With r²SCAN, we obtain for Heusler Ir2MnAl a formation enthalpy of -0.75 eV/atom.
With r²SCAN, we obtain for Zn2PI (space group P-4m2) a formation enthalpy of -0.43 eV/atom.
With r2SCAN+rVV10, we obtain for KTl2F3 (space group I4/mmm) a formation enthalpy of -2.21 eV/atom.
With r²SCAN, we obtain for CaCu2P2 (space group C2/m) (spin-paired calculation) a formation enthalpy of -0.66 eV/atom.
With PBE0, we obtain for NaAsF6 (sodium hexafluoroarsenate) (space group R-3) a formation enthalpy of -2.51 eV/atom.
With r2SCAN+rVV10, we obtain for RbBrCl4 (space group C2/m) a formation enthalpy of -0.90 eV/atom.
With r2SCAN+rVV10, we obtain for BaMg2CoH8 (space group P-3m1) a formation enthalpy of -0.42 eV/atom.
Calculations on WSeS (space group P-3m1) with r2SCAN+rVV10 yield a formation enthalpy of -0.75 eV/atom.
With r2SCAN+rVV10, we obtain for K3Sr2As3 (space group I-42m) a formation enthalpy of -0.84 eV/atom.
With r²SCAN, we obtain for K2NiF6 (potassium hexafluoronickelate(IV)) (space group Fm-3m) a formation enthalpy of -2.50 eV/atom. In experiments on K2NiF6 (Fm-3m), the formation enthalpy is -1963 kJ/mol (at 298 K, by solution calorimetry).
With r²SCAN, we obtain for HgAs2O6 (space group P-31m) a formation enthalpy of -1.13 eV/atom.
With r2SCAN+D4, we obtain for AgI (silver iodide) (space group P-6m2) a formation enthalpy of -0.21 eV/atom. As measured, AgI (phase not stated) has a formation enthalpy of -62.38 kJ/mol (298 K).